First-principles data

According to DFT-LDA, D03-ordered Fe3Al has a spin contribution to the Fe magnetic moment of 2.19 μB. As measured, it has an ordered moment of 1.46 μB (D03, for Fe, Fe1 site).
According to vdW-DF-cx, L21-Ni2TiAl has an average volume per atom of 12.4 Å3/atom.
At the GGA-PBE level, monoclinic KPb2Cl5 (P21/c, monoclinic) (remark: it relaxed far from the starting structure; the highest polar mode's) shows a zone-center transverse-optic mode frequency ωTO of 205 cm^-1.
At the r²SCANh level, Na7Co2O6 (C2/c) shows a lattice parameter a of 14.448 angstrom, a cell length b of 5.712 angstrom, a unit-cell edge length c of 10.499 angstrom and a lattice parameter β of 105.42 deg.
At the r²SCAN0 level, cubic MgO (Fm-3m, cubic) (based on the r2SCAN crystal structure) shows a calculated smallest direct gap of 7.88 eV. Experiment gives MgO (Fm-3m) a band gap of 7.77 eV.
According to SCAN, orthorhombic Tm2ZnS4 (Pnma, orthorhombic) has a lattice parameter a of 13.267 angstrom, a cell length b of 7.715 angstrom and a unit-cell edge length c of 6.236 angstrom. In the lab, Tm2ZnS4 (Pnma) shows a = 13.308, b = 7.769, c = 6.285 Å (diffraction, on the paper's own axes).
According to MS2, monoclinic K3Ta2AsS11 (Cc, monoclinic) has a calculated electronic band gap of 2.24 eV. In the lab, it shows an optical gap of 2.21 eV (powder, electronic absorption spectroscopy).
At the LAK level, Sr2(VO)3(SeO3)5 (Pnma) shows an average volume per atom of 14.8 Å3/atom. As measured, it has a volume of 14.57 Å³/atom (293 K, diffraction).
According to HSE06+D3, normal spinel MgAl2O4 has a total (electronic + ionic) dielectric constant of 7.6. Experimentally, it has a static permittivity of 8.4 (spinel, single crystal, 298 K, at 1 MHz).
At the rev-vdW-DF2 level, trigonal CaZn2N2 (P-3m1, trigonal) shows an enthalpy of formation of -0.52 eV/atom.
According to MS2, Sm2Mn3Sb4S12 (C2/m) has an enthalpy of formation of -0.90 eV/atom.
At the GGA-PBE level, cubic Na2WO4 shows an average volume per atom of 14.1 Å3/atom. Experimentally, Na2WO4 (Fd-3m) has a volume of 13.59 Å³/atom (298 K, diffraction).
According to r²SCAN, monoclinic Li2In2SiSe6 (Cc, monoclinic) has a lattice parameter a of 12.756 angstrom, a cell length b of 7.451 angstrom and a lattice parameter β of 109.71 deg. In experiments on it, a = 12.621, b = 7.379, c = 12.58 Å (single crystal, 296 K, single-crystal diffraction, on the paper's own axes).
At the r²SCAN+D4 level, orthorhombic CsGdZnTe3 (Cmcm, orthorhombic) shows a lattice parameter a of 4.428 angstrom, a cell length b of 16.899 angstrom and a unit-cell edge length c of 11.753 angstrom. In the lab, CsGdZnTe3 (Cmcm) shows a = 4.416, b = 16.715, c = 11.699 Å (153 K, X-ray diffraction, on the paper's own axes).
According to revPBE, β-BeI2 (remark: it relaxed far from the starting structure) has a lattice parameter a of 14.064 angstrom and a unit-cell edge length c of 21.559 angstrom. Experiment gives it a = 12.19, c = 21.325 Å (diffraction).
According to r²SCAN, Hf2SnC MAX phase has an enthalpy of formation of -0.83 eV/atom.
According to PET-OMATPES (a learned potential that was trained on r²SCAN), at its own relaxed structure and not DFT's, OsAl2 (I4/mmm) has an enthalpy of formation of -0.67 eV/atom.
According to r²SCAN+D4, LiTi2O4 spinel has a spin contribution to the Ti magnetic moment of 0.20 μB.
According to GLLB-SC, Cd4P2I3 (Pbca) (on the r2SCAN+rVV10 structure) has a calculated electronic band gap of 2.68 eV.
According to GGA-PBE, 1T-ZrS2 has an average volume per atom of 26.5 Å3/atom.
At the PET-OMat (a learned potential that was trained on PBE), at its own relaxed structure and not DFT's level, cubic Fe2MnGa (Fm-3m, cubic) (remark: in space group I4/mmm) shows an enthalpy of formation of -0.03 eV/atom.
At the B3LYP level, antifluorite Li2Se shows an average volume per atom of 18.2 Å3/atom. When it is measured, the volume is 18.05 Å³/atom (diffraction).
At the PBE0 level, tetragonal BaC2 (I4/mmm, tetragonal) shows an average volume per atom of 23.0 Å3/atom.
At the HSEsol level, hexagonal NbAu2 (P6/mmm, hexagonal) shows an enthalpy of formation of -0.18 eV/atom.
At the PBE+D3 level, Fe2CoGa (F-43m) shows a magnetic moment of 1.26 μB/atom. Measurements on Fe2CoGa (L2_1, Fm-3m) find a saturation moment per atom of 1.27 μB.
According to vdW-DF-cx, CdIn2S4 (Fd-3m) has an average volume per atom of 23.0 Å3/atom. In experiments on CdIn2S4 (Fd-3m), the volume is 22.48 Å³/atom (diffraction).
According to vdW-DF2, orthorhombic LaFeO3 has a spin contribution to the Fe magnetic moment of 3.57 μB. Experiment gives it an ordered moment of 4.6 μB (orthorhombic perovskite, for Fe).
According to vdW-DF2, SeCl4 (C2/c) has a lattice parameter a of 16.754 angstrom, a cell length b of 10.232 angstrom, a unit-cell edge length c of 15.073 angstrom and a lattice parameter β of 116.78 deg.
According to revTPSS, orthorhombic BeSiN2 has a bulk modulus B of 226 GPa.
At the vdW-DF2 level, pyrite-type MnSe2 (Pa-3) shows an average volume per atom of 23.8 Å3/atom. When it is measured, the volume is 22.02 Å³/atom (diffraction).
At the r²SCAN+D4 level, brownmillerite Ca2Fe2O5 shows an enthalpy of formation of -2.45 eV/atom. When Ca2Fe2O5 (Pnma) is measured, the formation enthalpy is -2130.1 kJ/mol (298 K).
At the r²SCAN+D4 level, 3C-SiC (F-43m) shows a bulk modulus B of 230 GPa. Experimentally, it has a bulk modulus of 224 GPa (β (cubic)).